Computed values

Compound; Space group; System; Method; Result; observed
ScFeAl2 intermetallic; Cmcm, no. 63; ferromagnetic; PBEsol; "lattice parameter a 3.810 Å; lattice parameter b 9.355 Å; unit-cell edge length c 7.022 Å; mass per unit volume 4.107 g/cc; mean nearest-neighbour distance 2.500 Å"; -
KMn2S2; I4/mmm; -; r2SCAN; "mass per unit volume 3.909 g/cc; mean nearest-neighbour distance 2.503 Å; lattice parameter a 3.638 Å; unit-cell edge length c 13.68 Å; average distance from the Mn site to its 4 nearest neighbors 2.316 Å"; -
Mo3NbCN3; Amm2; on the lattice of Zr3NbCN3; r2SCAN; "mean nearest-neighbour distance 2.145 Å; average distance from the Mo site to its 6 nearest neighbors 2.299 Å"; -
NbRuFeIn intermetallic; F-43m, no. 216; -; vdW-DF3-opt2; lowest optical phonon frequency at Γ (imaginary shown as negative) 169.7 cm⁻¹; -
Co3Pt3Cu intermetallic; Cm, no. 8; -; EAM (force field); bulk modulus B 210 GPa; -
rubidium barium zinc sulfide (Rb2BaZn2S4); C2/m, no. 12; -; LDA; atomic volume 26.8 Å³/atom; -
C5MoSi3W; R3m, no. 160; (0001) biaxial strain, ε = -3%; r2SCAN; εzz (z normal to the (0001) plane) 1.395 %; -
GeN8PbSi4; I-4, no. 82; -; r2SCAN; effective mass of electrons 0.43 m_e; -
YRu2Hg3; P6/mmm; on the lattice of YRu2Zn3; PBEsol+SOC; total magnetic moment per atom 0.14 μ_B/atom; -
sodium copper nitride (Na5CuN2); I4/mmm, no. 139; P = 4 GPa; r2SCAN; atomic volume 20.7 Å³/atom; -
zirconium iridium silicide (ZrIrSi); Pnma, no. 62; -; r2SCAN; elastic-constant Debye temperature TD 438.7 K; -
GdMgAsO; P4/nmm; -; MACE-MPA-0 (machine-learned potential); "elastic stiffness constant C44 14.74 GPa; VRH Poisson's ratio 0.327; polycrystalline longitudinal sound velocity 4.287 km/s; polycrystalline transverse sound velocity 2.173 km/s; elastic-constant Debye temperature TD 272.4 K"; -
MgTe; F-43m; -; HSE06; "calculated direct band gap 3.258 eV; median photon energy of the optical transitions 5.906 eV"; band gap = 3.5 eV (quoted in the Experimental column of Table 1)
Ge4N8PbSi; I-4, no. 82; -; SCAN+rVV10; effective mass of electrons 0.20 m_e; -
Sn3O4; P21/c; -; HSE06; calculated bandgap energy 2.79 eV; Sn3O4 (P21/c): band gap = 2.46 eV (powder, nanostructure, UV-vis diffuse reflectance)
bcc wolfram; -; -; rev-vdW-DF2; "mean density of states in a window of roughly ±0.2 eV centred on EF 0.466 states/eV per atom; average vF 7.976 10⁵ m/s"; -